LiVI3 (space group R-3)
functional: r2SCAN+rVV10
highest magnetic moment on any atom: 2.67 μ_B
μ0M: 0.23 T
energy gain of the FM state over the most stable alternative spin configuration: 1 meV per magnetic atom

ScKRb2F6 (space group R3), compare: structure
functional: RPBE
RPBE equilibrium volume: 21.89 Å3/atom
formation energy computed using the RPBE functional: -3.203 eV per atom
observed: ScKRb2F6 (P21/c): volume = 18.17 Å³/atom (150 K, diffraction)

PdF2 (palladium difluoride) (space group Pa-3)
functional: hybrid DFT (HSE06)
theoretical minimum direct band gap: 3.14 eV
ρ_calc: 6.24 g/cm3
observed: PdF2 (phase not stated): density = 5.8 g/cm³ (293 K)

Ag2K2F9 (space group C2/m)
functional: r2SCAN+rVV10
ρ_calc: 3.92 g/cm3
energy relative to the most stable decomposition products: 65 meV atom⁻¹
cohesive energy (E_coh): 3.00 eV per atom

TlEu3O (space group Pm-3m)
functional: DFT (r2SCAN)
ΔEf: -1.48 eV per atom

RhNa3H4 (space group I4/mmm)
functional: G0W0 with the Bethe-Salpeter equation (from r2SCAN)
theoretical optical energy gap from BSE on top of G0W0: 1.65 eV
G0W0-BSE energy of the first direct exciton: 1.67 eV
theoretical excitonic binding energy entering the optical bandgap: 0.23 eV

LiNa2PO4 (space group Cmc21)
functional: DFT (r2SCAN)
ε_elec from r2SCAN: 2.27

LaCl3 (lanthanum(III) chloride) (space group P63/mmc)
functional: r2SCAN+rVV10
theoretical minimum direct band gap: 3.75 eV
observed: LaCl3 (P63/m): band gap = 7.0 eV

Dy4MgBi5 (space group P-3m1)
functional: DFT (r2SCAN)
cell volume per atom: 30.8 Å3/atom

Ba2FeTaO6 (barium iron tantalate) (space group Cmmm)
functional: r2SCAN+U
highest magnetic moment on any atom: 3.93 μ_B
μ0M: 0.00 T
energy gain of the FM state over the most stable alternative spin configuration: -164 meV per magnetic atom

Lu2TiO5 (space group P21/m)
functional: DFT (r2SCAN)
cell volume per atom: 12.7 Å3/atom

MnAsO4 (manganese(III) arsenate) (space group C2/c)
functional: the learned potential PET-OMATPES, at its own relaxed structure and not DFT's
MLIP-relaxed volume: 11.74 Å3/atom
ML-potential energy of formation for structures optimised with the same potential: -1.638 eV per atom
ML-potential decomposition energy (negative if stable, all structures relaxed with the same potential): 22 meV atom⁻¹
observed: MnAsO4 (P21/c): volume = 11.89 Å³/atom (293 K, diffraction)

SnHgTl2Se4 (space group I-42m)
functional: HSE06+D3
net spin moment: 0.00 μB/atom

Cs2Pa(O2)F5 (space group C2/c)
functional: hybrid DFT (HSE06)
theoretical minimum direct band gap: 4.01 eV

VNiLiF7 (space group C2)
functional: r2SCAN+U
ρ_calc: 3.77 g/cm3

ZnRbSb (space group P63/mmc)
functional: HSEsol
theoretical minimum direct band gap: 1.19 eV
ρ_calc: 4.60 g/cm3
energy relative to the most stable decomposition products: -88 meV atom⁻¹

Fe3Co2Ga (space group P4mm)
functional: DFT (r2SCAN)
ρ_calc: 8.45 g/cm3
energy relative to the most stable decomposition products: 30 meV atom⁻¹
cohesive energy (E_coh): 4.56 eV per atom
density of states at the Fermi energy: 0.46 per eV per atom

Sr2MgWO6 (space group R-3)
functional: DFT (r2SCAN)
ρ_calc: 6.43 g/cm3
cohesive energy (E_coh): 6.05 eV per atom

OsWO2Cl6 (space group Pc)
functional: r2SCAN+rVV10
highest magnetic moment on any atom: 0.78 μ_B
μ0M: 0.00 T

Bi2Eu3S6 (space group C2/m)
functional: r2SCAN+rVV10
remark: the magnetic order is undecided
highest magnetic moment on any atom: 6.79 μ_B
μ0M: 0.00 T
Fermi-level spin polarization magnitude: 0.0 %
energy gain of the FM state over the most stable alternative spin configuration: -1 meV per magnetic atom

Ba2LuNbO6 (space group Fm-3m)
functional: r2SCANh
net spin moment: 0.00 μB/atom

RbBF4 (rubidium fluoroborate) (space group I-4)
functional: hybrid DFT (HSE06)
ΔEf: -3.15 eV per atom
observed: RbBF4 (Pnma): formation enthalpy = -1880 kJ/mol (298.15 K, National Bureau of Standards critical evaluation of thermochemical measurements)

PdLi2O2 (space group Immm)
functional: r2SCANh
theoretical minimum direct band gap: 3.23 eV
ρ_calc: 4.95 g/cm3
energy relative to the most stable decomposition products: -71 meV atom⁻¹
observed: density = 4.85 g/cm³ (Li2CuO2 type, single crystal, X-ray density, single-crystal X-ray diffraction)

Ba2ZnO2Cl2 (space group I4/mmm)
functional: DFT (r2SCAN)
compression modulus: 57 GPa